{"compound": "monoclinic La2SiO5", "system": "substitutional Sr on the La site (Sr_{La}) (7-fold site), substitution level 1/8", "method": "r²SCAN+D3(BJ)-ATM", "total spin moment per cell [Bohr magnetons]": 1, "maximum site-projected spin moment [Bohr magnetons]": 0.712}
{"compound": "NiRu2Cu2Al5", "space_group": "Cm", "method": "DFT (r2SCAN)", "ΔH_f [eV per atom]": -0.37}
{"compound": "Hf4VN4", "space_group": "I4/m", "method": "DFT-PBEsol", "density of states within about 0.2 eV of the Fermi energy [states/eV per atom]": 0.382}
{"compound": "IrAuSn4(101) surface", "space_group": "P4/mmm", "system": "15.0 Å thick film", "method": "r²SCAN+SOC", "vacuum work function [eV]": 4.28}
{"compound": "MgY2Zn3Cd", "space_group": "Cm", "method": "PET-MAD-S 1.6 (machine-learned potential)", "ΔH_f [eV per atom]": -0.36}
{"compound": "La3Pt3P2", "system": "(001) film, thickness t ≈ 8 Å (ordered-cell indices), Ag substitution at the outermost Pt sites", "method": "rMS-RPBEl", "calculated E_g [eV]": 0.00}
{"compound": "Mg3La(0001) surface", "space_group": "P63/mmc", "system": "5.2 Å thick film", "method": "hybrid DFT (HSE06)", "vacuum work function [eV]": 3.32}
{"compound": "Ba2OTe", "space_group": "P4/nmm", "system": "Sb substituting for Te, 25% Sb", "method": "DD-RSH-CAM", "remark": "doubtful: the cells may be in different spin or electronic states, so their differences needn't come from the stated change", "calculated widest DOS gap near the Fermi level E_F [eV]": 1.379, "calculated occupied-unoccupied gap [eV]": 0.000, "maximum site-projected spin moment [Bohr magnetons]": 0.541, "observed": "Ba2OTe (P4/nmm): optical gap = 2.93 eV (for light polarised perpendicular to c, at an unstated temperature, by optical absorption, on a thin flake of a single crystal)"}